Computed values

HfHgCu₂Te₄ (P4̄2m) was studied in HSEsol, where its cell volume per atom equals 29 Å3/atom.
Mn₅Na₆Te₈ (C2) was studied in r2SCAN, where its cell volume per atom equals 31 Å3/atom.
Within r2SCAN, Be2NbN3 (P61) is found to have a cell volume per atom of 10 Å3/atom.
Within r2SCAN+rVV10, K2SbAs3Te2 (P-1) is found to have a cell volume per atom of 33 Å3/atom.
Cu₃BI₆ (C2) (spin-restricted) was studied in HSE06+D3, where its cell volume per atom equals 28 Å3/atom.
Within r2SCAN, SnSrBaO₄ (P4/nmm) is found to have a cell volume per atom of 16 Å3/atom.
Within PBE, AlGdO₃ perovskite (Pnma) is found to have a cell volume per atom of 11 Å3/atom. Experimentally, it has a volume of 10.38 Å³/atom (295 K, diffraction).
Within rev-vdW-DF2, AlOI (Pmmn) is found to have a cell volume per atom of 19 Å3/atom.
SnVTi (I4/mmm) was studied in r2SCAN, where its cell volume per atom equals 18 Å3/atom.
Within r2SCAN, double perovskite IrLa₂NaO₆ is found to have a cell volume per atom of 13 Å3/atom. When it is measured, the volume is 13.35 Å³/atom (diffraction).
Within r2SCAN+U+rVV10, VF₂ (Pa3̄) is found to have a cell volume per atom of 11 Å3/atom. In experiments on VF2 (P42/mnm), the volume is 12.44 Å³/atom (diffraction).
Within r2SCAN, Li₄Si₃O₈ (I4̄) is found to have a cell volume per atom of 10 Å3/atom.